Computed values

SrCaAuBi (space group F-43m) by DFT-PBEsol → Poisson's ratio (Hill average) 0.288, longitudinal speed of sound in a polycrystal 3.056 km/s, transverse speed of sound in a polycrystal 1.667 km/s, elastic Debye temperature 181.6 K
Hf3VO8 (space group Immm) by DFT-PBEsol → Poisson's ratio (Hill average) 0.310, longitudinal speed of sound in a polycrystal 6.479 km/s, transverse speed of sound in a polycrystal 3.400 km/s, elastic Debye temperature 497.6 K
B2 RuAl (space group Pm-3m) by PET-OMAD-S (machine-learned potential) → Poisson's ratio (Hill average) 0.292, longitudinal speed of sound in a polycrystal 6.453 km/s, transverse speed of sound in a polycrystal 3.499 km/s, elastic Debye temperature 492.4 K; vs expt.: Poisson's ratio 0.28 (polycrystal, experimental column of Table 8)
monoclinic Nb2O5 (space group C2/m) by DFT-PBEsol → Poisson's ratio (Hill average) 0.334, longitudinal speed of sound in a polycrystal 5.082 km/s, transverse speed of sound in a polycrystal 2.539 km/s, elastic Debye temperature 326.4 K; vs expt.: Nb2O5 (P2/m): Poisson's ratio 0.32 (polycrystal, 295 K, sonic resonance)